DFT results

In experiments on unstrained AuAl2 (Fm-3m), the volume is 18.00 Å³/atom (diffraction). When purple plague (AuAl2) [Fm-3m, no. 225] (-1.2% biaxial strain in the (001) plane) is calculated with r2SCAN-L, the mean atomic volume is 18 A^3/atom.

When Rb3ClBr2 [P-3m1, no. 164] is calculated with r2SCAN meta-GGA, the directionally averaged hole effective mass (harmonic mean) is 1.987 m0.

We ran MS2 on SnPbAuI7 [P1, no. 1] and found that its calculated minimum direct band gap is 1.135 eV.

We ran DFT (PBEsol) on pyrochlore Sc2Si2O7 [Fd-3m] (at 4 GPa) (remark: without LO-TO splitting) and found that its highest-frequency Γ mode without LO–TO splitting is 877 cm^-1.

When BaNiGa [P6_3/mmc, no. 194] is calculated with MACE-MPA-0 (machine-learned potential) (remark: without LO-TO splitting), the highest-frequency Γ mode without LO–TO splitting is 169 cm^-1.

We ran HSE06 hybrid DFT on Ni2AuCd [P4/mmm, no. 123] (-0.5% uniaxial strain along [100]) (remark: without LO-TO splitting) and found that its highest-frequency Γ mode without LO–TO splitting is 219 cm^-1.

When ordered Cd0.5Hg0.25Zn0.25Te [P3m1, no. 156] is calculated with HSE06 hybrid DFT, the mean atomic volume is 34 A^3/atom.

We ran HSE06 hybrid DFT on CuGePS [R3m, no. 160] and found that its bulk modulus B_0 is 84 GPa.

When In3GaAl3P7 [R3m, no. 160] is calculated with DFT (PBEsol) (remark: doubtful), the mean electronic dielectric constant ε_∞ is 9.727, the average κ_L at 300 K is 23.87 W/m-K, the basal-plane (⊥ c) lattice thermal conductivity at T = 300 K is 28.41 W/m-K, the phonon thermal conductivity along the c-axis at 300 K is 14.80 W/m-K, the direction-averaged lattice contribution to the thermal conductivity at 300 K with every element isotopically pure is 24.06 W/m-K and the isotropically averaged refractive index n(λ → ∞) is 3.119.

We ran PET-OMAD-S (machine-learned potential) on CsCaSbBr6 [P312, no. 149] and found that its bulk modulus B_0 is 12 GPa.

When AgInSe2 [R-3m] (+0.75% biaxial strain in the (11-20) plane) is calculated with DFT (PBEsol), the lowest optical phonon frequency at Γ (imaginary shown as negative) is 45.14 cm^-1.

We ran SCAN on Ba2AuAs [R3m, no. 160] (remark: doubtful: it includes the strain energy of another functional's geometry) and found that its E − E(Fm-3m) is 66.90 meV atom⁻¹.